According to r2SCAN meta-GGA, Ga2Os2Th2La in Immm, no. 71 has a V/N of 23.3 Å3/atom.

According to r²SCAN+rVV10, ZrZnBi2O6 in Cmc2_1, no. 36 has a calculated density of 8.25 g cm⁻³ and a cohesive energy per atom of 5.07 eV/atom.

According to r²SCAN+U+rVV10, MnInO(AsO4) in Pnma has a total magnetic moment per atom of 0.00 Bohr magnetons per atom.

According to r²SCANh, Mn4Mg5Li17N16 in P1, no. 1 has a calculated lowest direct bandgap of 0.97 eV, a calculated density of 2.69 g cm⁻³ and an energy above the convex hull of competing phases of 51 meV atom⁻¹.

According to r²SCAN+U+rVV10, VLaF7 in P2_1, no. 4 has a calculated density of 4.16 g cm⁻³ and an energy above the convex hull of competing phases of 16 meV atom⁻¹.

According to r2SCAN meta-GGA, Sr3YMoO6 in R-3c has a total magnetic moment per atom of 0.00 Bohr magnetons per atom.

At the r2SCAN meta-GGA level, Ba5C2F2 in I4/mmm, no. 139 shows a calculated density of 3.68 g cm⁻³, a cohesive energy per atom of 4.41 eV/atom and a N(E_F) of 0.58 per eV per atom.

At the r²SCAN+U level, a (001) slab of TcCrOF5 in P2/c, no. 13 (remark: may be polar) shows a specific surface energy of 0.96 J/m^2.

At the r2SCAN meta-GGA level, Be4BP in I-4, no. 82 shows a V/N of 9.2 Å3/atom.

According to r2SCAN meta-GGA, AgPd5Ni3 in I4mm, no. 107 has a maximum atomic magnetic moment μ_max of 1.06 μ_B, a magnetisation μ_0M of 0.40 T and an abs((N_↑ − N_↓)/(N_↑ + N_↓)) at E_F of 72 %.

According to r2SCAN meta-GGA, BaTe2O7 in Imma has a total magnetic moment per atom of 0.00 Bohr magnetons per atom.

At the r2SCAN meta-GGA level, Pt7Al3O6 in P-3m1 (remark: the magnetic order is undecided) shows a maximum atomic magnetic moment μ_max of 0.31 μ_B, a magnetisation μ_0M of 0.05 T, an abs((N_↑ − N_↓)/(N_↑ + N_↓)) at E_F of 21 % and an energy by which FM order is favored over the best competing order of 0.0 meV per magnetic atom.

According to r2SCAN meta-GGA, CrRuAl3 in I4mm has a formation enthalpy of -0.46 eV/atom.

According to r2SCAN meta-GGA, Ta2ZnN4 in P4_12_12, no. 92 has a total magnetic moment per atom of 0.00 Bohr magnetons per atom.

At the r²SCAN+U+rVV10 level, CoTa2O7 in P-1 shows a V/N of 10.7 Å3/atom.

At the r2SCAN meta-GGA level, ZrNi2S4 in Cm, no. 8 shows a total magnetic moment per atom of 0.00 Bohr magnetons per atom.

At the r2SCAN meta-GGA level, Mn4VNb in P1, no. 1 shows a calculated density of 7.15 g cm⁻³, a cohesive energy per atom of 3.96 eV/atom and a N(E_F) of 0.804 per eV per atom.

According to r²SCAN+U, GaFe3Ni2Mg3O11 in R3m, no. 160 has a maximum atomic magnetic moment μ_max of 3.65 μ_B, a magnetisation μ_0M of 0.00 T and an energy by which FM order is favored over the best competing order of -122 meV per magnetic atom.

According to HSE06 hybrid DFT, HgCuO2 in C2/m, no. 12 has a total magnetic moment per atom of 0.00 Bohr magnetons per atom.

At the r²SCAN+U level, GaO in Pbca, no. 61 (NSP calculation) shows a formation enthalpy of -1.84 eV/atom.

At the r²SCAN+rVV10 level, a (113) slab of Sn2Fe4NbZr in P4/mmm, no. 123 shows an E_vac − E_F of 4.19 eV.

According to HSE06 hybrid DFT, Co2O(PO4) in C2/c has a calculated band gap of 2.33 eV.

According to r²SCAN+rVV10, AlCrGeSe5 in Cm has a calculated density of 4.69 g cm⁻³, an energy above the convex hull of competing phases of 48 meV atom⁻¹ and a cohesive energy per atom of 3.78 eV/atom.

According to r²SCAN+rVV10, SiTeS in Cc, no. 9 has a V/N of 27.9 Å3/atom.

At the r2SCAN meta-GGA level, FeCoBa4N4 in P2_1/m, no. 11 shows a V/N of 22.6 Å3/atom.

According to r2SCAN meta-GGA, Ru2SrO4 in I4_1md, no. 109 (NSP calculation) has a calculated density of 6.07 g cm⁻³ and a cohesive energy per atom of 5.26 eV/atom.

According to r²SCAN+U, MnSO5H in C2/c, no. 15 has a total magnetic moment per atom of 0.00 Bohr magnetons per atom.

According to r2SCAN meta-GGA, Mo2N in I41/amd has a V/N of 12.0 Å3/atom. Measurements on it find a volume of 11.76 Å³/atom (diffraction).

According to r2SCAN meta-GGA, Cu4Pd in P4_2/m, no. 84 has a V/N of 12.2 Å3/atom. As measured, it has a volume of 12.44 Å³/atom (diffraction).

At the r2SCAN meta-GGA level, a (116) slab of Mn2YSi2 in I4/mmm, no. 139 shows an E_vac − E_F of 3.73 eV.

According to r2SCAN meta-GGA, a (012) slab of VNbSrKO6 in Fddd, no. 70 has a specific surface energy of 1.12 J/m^2.

According to r2SCAN meta-GGA, Ta2Zn3O8 in C2/c, no. 15 has a total magnetic moment per atom of 0.00 Bohr magnetons per atom.